{"formula": "InGaN2", "sg": "P-4m2", "case": "-1% biaxial strain in the (001) plane", "experiment": "In0.5Ga0.5N (alloy, wurtzite, P63mc): band gap 1.75 eV (film, 295 K, optical absorption)", "xc": "PBEsol", "calculated lowest direct bandgap [eV]": 0.296}
{"formula": "Hg3Pb2SiCl18", "case": "sheet", "xc": "PBEsol+D3(BJ)", "conduction band minimum below the vacuum level [eV]": 6.17}
{"formula": "PtPdSi", "sg": "F-43m", "case": "+3% uniaxial strain along [001]", "xc": "rev-vdW-DF2", "remark": "doubtful: differences from other cells or methods may come from unequal k-meshes, smearings or other settings", "lowest zone-centre optic mode frequency (negative when imaginary) [cm^-1]": 155.8}
{"formula": "orthorhombic Al3PAs2", "sg": "Imm2", "xc": "PBE", "heat of formation [eV atom⁻¹]": -0.53}
{"formula": "Mg3Mn", "sg": "Pm-3m", "xc": "PBEsol", "DOS within ~0.2 eV of EF [states/eV per atom]": 0.742, "average band velocity magnitude at EF [10⁵ m/s]": 4.651, "spin polarisation near the Fermi level [%]": -51.87, "maximum site-projected spin moment [Bohr magnetons]": 3.568}
{"formula": "cubic ZnHg3Te4", "sg": "P-43m", "xc": "r²SCAN", "heat of formation [eV atom⁻¹]": -0.28}
{"formula": "cubic Ba2AgSb", "sg": "Fm-3m", "xc": "PBE+D3(BJ)", "calculated VBM–CBM gap [eV]": 0.18}
{"formula": "rhombohedral PbSi4CGe4", "sg": "R3m", "case": "at 3 GPa", "xc": "vdW-DF2", "volume [Å³ per atom]": 22.4}
{"formula": "rock-salt scandium monoarsenide", "sg": "Fm-3m", "case": "-1% isotropic strain within the (001) plane", "xc": "PET-OMat-S (machine-learned potential)", "lowest zone-centre optic mode frequency (negative when imaginary) [cm^-1]": 213.7}
{"formula": "tetragonal CaSnZnO3", "sg": "P4mm", "xc": "rev-vdW-DF2", "volume [Å³ per atom]": 15.6}
{"formula": "monoclinic GeSiO4", "sg": "Cc", "case": "+2% isotropic strain within the (100) plane", "xc": "HSE06@PBE", "calculated VBM–CBM gap [eV]": 6.58}
{"formula": "trigonal NaBiTeSe", "sg": "P3m1", "case": "P3m1 configuration, 67% heteroatomic pairs", "xc": "PBE+D3", "energy relative to the P3m1 ordering with 33% unlike pairs [meV atom⁻¹]": -11.55}
{"formula": "orthorhombic BaCaTi2O6", "sg": "Amm2", "xc": "r²SCAN", "calculated VBM–CBM gap [eV]": 2.59}
{"formula": "tetragonal CoRh2NiAl4", "sg": "I4mm", "xc": "optB88-vdW", "DOS within ~0.2 eV of EF [states/eV per atom]": 0.442}
{"formula": "monoclinic Nb3AsP2", "sg": "Cm", "case": "Cm configuration, 50% heteroatomic pairs", "xc": "PBE+D2", "remark": "doubtful: it includes the strain energy of another functional's geometry", "heat of formation [eV atom⁻¹]": -0.95}
{"formula": "B2 RuAl", "sg": "Pm-3m", "case": "+1.5% biaxial strain in the (111) plane", "xc": "PET-MAD-S 1.6 (machine-learned potential)", "E_strain [meV atom⁻¹]": 7.225, "average in-plane stress (tensile positive) [GPa]": 5.724}
{"formula": "14H-carborundum", "sg": "P3m1", "experiment": "volume 10.35 Å³/atom (diffraction)", "xc": "PBE", "volume [Å³ per atom]": 10.5}
{"formula": "tetragonal PbAl2SnO6", "sg": "P4/mmm", "xc": "r²SCAN", "calculated density [g cm⁻³]": 7.631, "average nearest-neighbor distance [Å]": 1.994, "lattice parameter along the a axis [Å]": 3.747, "lattice parameter c [Å]": 7.374, "mean distance between the tin site and the 12 closest atoms [Å]": 2.537}
{"formula": "cubic TiNiAl2", "sg": "Fm-3m", "xc": "MACE-MPA-0 (machine-learned potential)", "volume [Å³ per atom]": 13.8}
{"formula": "rhombohedral elemental antimony", "case": "-1.2% isotropic strain within the (0001) plane", "xc": "PBE+D3", "lowest zone-centre optic mode frequency (negative when imaginary) [cm^-1]": 110.2}
{"formula": "trigonal Pb2SeTe", "sg": "P3m1", "xc": "LDA", "volume [Å³ per atom]": 37.0}
{"formula": "hexagonal SrAgAs", "sg": "P6_3/mmc", "case": "under uniaxial strain of +1.2% in the [1-100] direction", "xc": "LDA", "mean strain normal to the load axis [%]": -0.369}
{"formula": "monoclinic InYAlN3", "sg": "Cm", "xc": "PET-OMAD-S (machine-learned potential)", "heat of formation [eV atom⁻¹]": -0.94}
{"formula": "CdZnS2", "sg": "P3m1", "xc": "WC", "direction-averaged hole mass mh (harmonic mean) [m_e]": 0.359}
{"formula": "InBN2", "sg": "P-4m2", "xc": "PBEsol", "remark": "without LO-TO splitting", "highest phonon wavenumber at q = 0 (without LO–TO splitting) [cm^-1]": 881}
{"formula": "orthorhombic CoCuAl", "sg": "Imma", "xc": "PBEsol", "lattice parameter along the a axis [Å]": 4.593, "b-axis lattice constant [Å]": 4.698, "lattice parameter c [Å]": 6.778, "calculated density [g cm⁻³]": 6.788, "average nearest-neighbor distance [Å]": 2.458, "smallest first-neighbour distance of cobalt [Å]": 2.349}
{"formula": "CsCoB3F12", "sg": "Cm", "xc": "PBE+U", "magnetic moment [Bohr magnetons per atom]": 0.18}
{"formula": "In5Sn", "sg": "R32", "case": "+1% biaxial strain in the (0001) plane", "xc": "PBEsol", "volume [Å³ per atom]": 26.1}
{"formula": "monoclinic YScTa2O8", "sg": "P2", "case": "+1.5% isotropic strain within the (001) plane", "xc": "GW (G0W0 from PBE)", "calculated lowest direct bandgap [eV]": 5.947}
{"formula": "rhombohedral InAlAsSb", "sg": "R3m", "xc": "LDA", "volume [Å³ per atom]": 27.9}
{"formula": "GaAlBN3", "sg": "P3m1", "xc": "PBE", "calculated lowest direct bandgap [eV]": 3.186}
{"formula": "monoclinic MnFeNi", "sg": "Cm", "case": "under uniaxial strain of -0.75% in the [010] direction", "xc": "PBE", "DOS within ~0.4 eV of EF [states/eV per atom]": 1.349, "maximum site-projected spin moment [Bohr magnetons]": 1.889, "E_strain [meV atom⁻¹]": 0.681, "uniaxial stress (tension positive) [GPa]": -2.593}